According to PW91, TiCo2Al (space group P4/mmm) has a heat of formation of -0.57 eV atom⁻¹. Experimentally, TiCo2Al (Fm-3m) has a formation enthalpy of -220 kJ/mol (powder, 298 K, high-temperature direct synthesis calorimetry).
At the PET-MAD-S 1.6 (machine-learned potential) level, orthorhombic gallium aluminum arsenide (GaAl2As3) (space group Imm2, orthorhombic) (+2% isotropic strain within the (001) plane) shows an E_strained − E_unstrained of 5.789 meV/atom and an average in-plane stress (σxx + σyy)/2 (tensile > 0) of 1.996 GPa.